First-principles data

formula & symmetry & system & theory & remark & result & expt. \\
\hline
Ag$_{3}$Au$_{3}$GaSb & R3m & - & PBE & - & enthalpy of formation 0.02 eV per atom & - \\
BiSbSeTe$_{2}$ & - & 2D form, biaxial strain ε$_{∥}$ = +1.5% & r²SCAN+D3(BJ) & doubtful & electron affinity (EA) 4.32 eV & - \\
rhombohedral double perovskite Ba$_{2}$IrLaO$_{6}$ & - & (0001) biaxial strain, ε$_{∥}$ = +2.4%, ε$_{⊥}$ = 0 & PBE & - & net magnetic moment μ 0.20 Bohr magnetons per atom & - \\
O$_{5}$TaV & Cm & uniaxially strained by +4.5% along [100] & PET-OMAD-S (machine-learned potential) & - & total energy per atom referenced to zero strain 14.60 meV per atom; uniaxial stress (tension positive) 8.352 GPa & - \\
hexagonal MoP & - & (0001)-plane biaxial strain: -1% & WC & - & volume per atom 14.0 Å³ per atom & unstrained MoP (P-6m2): volume 14.35 Å³/atom (diffraction) \\
Cd$_{2}$PbS$_{3}$ & Cc & Cc-ordered & RPBE & - & volume per atom 30.2 Å³ per atom & - \\
CuHfO$_{4}$Sr & I4mm & - & PBEsol & - & density ρ 7.691 g/cm^3; average nearest-neighbor distance 2.046 Å; a-axis length 3.756 Å; unit cell dimension c 12.05 Å; ⟨d$_{NN}$⟩ (Sr site, 8-fold coordination) 2.561 Å & - \\
GeN$_{4}$SiZn$_{2}$ & P2$_{1}$ & (001)-plane biaxial strain: +1% & PBE & - & total energy per atom referenced to zero strain 2.484 meV per atom; average in-plane stress (σ$_{xx}$ + σ$_{yy}$)/2 (tensile > 0) 3.507 GPa & - \\
As$_{3}$Ga$_{2}$In & Imm2 & - & PBEsol & - & volume per atom 24.8 Å³ per atom & - \\
Al2O3 & R-3 & - & vdW-DF & - & relative energy vs. the C2/m polymorph 81.19 meV per atom & - \\
InN$_{6}$Sc$_{5}$ & P2/m & - & RPBE & - & calculated min. direct gap 0.605 eV & - \\
NaNbO3 & R3m & - & PBEsol+SOC & - & calculated min. direct gap 3.162 eV & NaNbO3 (Pbcm): smallest direct gap 4.45 eV (295 K, spectroscopic ellipsometry) \\
O$_{6}$PbSr$_{2}$Zr & Pmm2 & - & PBEsol & - & effective mass of electrons 0.29 m₀ & - \\
Ag$_{2}$PbS$_{4}$Sn & C2/m & uniaxially strained by -0.8% along [100] & PBEsol & - & calculated band gap 0.00 eV & - \\
Au$_{2}$Eu$_{5}$In$_{4}$ & Pbam & - & PBE+U & - & largest local spin magnetic moment μ$_{spin}$ 6.760 Bohr magnetons & - \\
rock-salt SnTe & Fm-3m & - & TPSS & - & shear modulus (VRH average) 27.73 GPa; isotropic Young's modulus in the Voigt–Reuss–Hill (VRH) scheme 68.26 GPa; elastic tensor component C$_{11}$ 122.9 GPa; elastic tensor component C$_{12}$ 1.91 GPa; elastic tensor component C$_{44}$ 15.44 GPa; isotropic Poisson ratio (VRH) 0.231 & shear modulus 19.7 GPa (ultrasonic pulse echo), Young's modulus 51.2 GPa (ultrasonic pulse echo), C11 109.3 GPa (cubic, 293 K), C12 7.5 GPa (298 K), C44 11.72 GPa (298 K), Poisson's ratio 0.267 (isotropic average of measured elastic constants) \\
W4S5Se3 & P3m1 & -3% biaxial strain in the (0001) plane & PBE+D3(BJ) & - & volume per atom 17.4 Å³ per atom & - \\
Re$_{2}$SnTe$_{8}$W & Pm & P = 4 GPa & r²SCAN & - & DOS near E$_{F}$ (about ±0.4 eV) 0.563 states/eV per atom & - \\
HfSSeSnTe$_{2}$ & - & 2D form & PBEsol & - & calculated band gap 0.00 eV & - \\
TaZn$_{3}$ & Pm$\bar{3}$m & - & r²SCAN & - & DOS near E$_{F}$ (about ±0.2 eV) 0.299 states/eV per atom; mean Fermi velocity ⟨v$_{F}$⟩ 6.158 10⁵ m/s & - \\
ordered SnS$_{0.75}$Te$_{0.25}$ & R$\bar{3}$m & - & PET-OMAD-S (machine-learned potential) & - & volume per atom 25.3 Å³ per atom & - \\
ordered MoSe$_{0.5}$Te$_{1.5}$ & - & 2D form & PBEsol & - & calculated band gap 1.15 eV & - \\
ordered GaTe$_{0.25}$Se$_{0.75}$ & P3m1 & - & PBEsol & doubtful: it includes the strain energy of another functional's geometry & enthalpy of formation -0.48 eV per atom & - \\
SeSn$_{3}$Te$_{2}$ & P$\bar{3}$m1 & (0001)-plane biaxial strain: +2.4% & PBE & - & min. optical phonon freq. at Γ (imag. as negative) -52.80 cm^-1 & - \\
F$_{6}$K$_{5}$Li & P$\bar{3}$m1 & - & PBE & - & density ρ 2.450 g/cm^3; average nearest-neighbor distance 2.596 Å; a-axis length 3.680 Å; unit cell dimension c 18.29 Å; ⟨d$_{NN}$⟩ (K site, 6-fold coordination) 2.667 Å & - \\
AgBP$_{2}$S$_{6}$ & - & 2D form, biaxial strain ε$_{∥}$ = +1.5% & r²SCAN+rVV10 & - & electron affinity (EA) 4.50 eV & - \\
hexagonal BN & - & uniaxially strained by -1.6% along [1$\bar{1}$00] & non-SCC DFTB+LJ (tight binding) & - & effective mass of electrons 0.56 m₀ & - \\
CSi$_{5}$Sn$_{2}$ & Cmm2 & - & PET-OMAD-S (machine-learned potential) & - & volume per atom 20.2 Å³ per atom & - \\
Ge$_{2}$Pd$_{2}$Pt$_{3}$Si$_{3}$ & Cmmm & - & TPSS & - & DOS near E$_{F}$ (about ±0.2 eV) 0.348 states/eV per atom & - \\
BaNi2As2 & I4/mmm & on the lattice of BaMo2As2 & r²SCAN & - & calculated band gap 0.00 eV & unstrained BaNi2As2 (I4/mmm): band gap 0 eV (metallic, no gap) \\
Bi$_{2}$NiO$_{8}$Sn & C2/m & - & PBE & - & volume per atom 13.8 Å³ per atom & - \\
ordered Sn$_{0.25}$Si$_{0.25}$Ge$_{0.5}$ & C2/m & - & PET-OMat-S (machine-learned potential) & - & volume per atom 25.7 Å³ per atom & - \\